Formula & Space group & Case & measured & Method & Remark & Volume [Å³/atom] \\
\hline
AgPt5 & No. 123 & (100) in-plane biaxial strain of -0.8% & - & r2SCAN meta-GGA & - & 15.5 \\
Li2CdSiS2Se2 & Pm & - & - & BEEF-vdW & - & 22.7 \\
Pd3SSe4Te & No. 156 & (0001) in-plane biaxial strain of +1% & - & rev-vdW-DF2 & - & 20.3 \\
InNbO4 & No. 18 & - & InNbO4 (P2/c): volume 11.96 Å³/atom (diffraction) & SevenNet-0 (machine-learned potential) & - & 12.7 \\
L10 NiFe & P4/mmm & - & volume 11.49 Å³/atom (diffraction) & GGA-PBEsol & not the ground state & 10.6 \\
MoNb4W5 & No. 123 & -2.4% uniaxial deformation along [100] & - & r2SCAN meta-GGA & - & 16.4 \\
CTe14 & R-3m & - & - & r2SCAN+D3(BJ) & - & 40.1 \\
Ca4Sn2S3O5 & Pm & +1% biaxial strain in the (001) plane & - & r2SCAN meta-GGA & - & 17.7 \\
C6H9N5Pd & P-1 & - & volume 10.02 Å³/atom (150 K, diffraction) & rVV10 & - & 9.8 \\
cubic O3PbZr & - & - & O3PbZr (Pbam): volume 14.27 Å³/atom (100 K, diffraction) & r2SCAN+rVV10 & - & 14.3 \\
Cl2CsHgNO3 & No. 194 & (10-10) in-plane biaxial strain of +0.5% & - & MACE-MPA-0 (machine-learned potential) & - & 23.6 \\
Mo2Si2TiZr & No. 31 & - & - & PET-MAD-S 1.6 (machine-learned potential) & - & 16.1 \\
Ba3N2 & No. 164 & - & - & PET-OMat-S (machine-learned potential) & - & 31.8 \\
BaS6Ta2 & No. 12 & (100) in-plane biaxial strain of -1% & - & r2SCAN meta-GGA & - & 26.7 \\
zinc-blende MnTe & - & (111) in-plane biaxial strain of +0.75% & unstrained MnTe (P63/mmc): volume 25.20 Å³/atom (diffraction) & GGA-PBEsol & - & 30.6 \\
As2Sc3Se & No. 164 & - & - & SCAN & - & 20.5 \\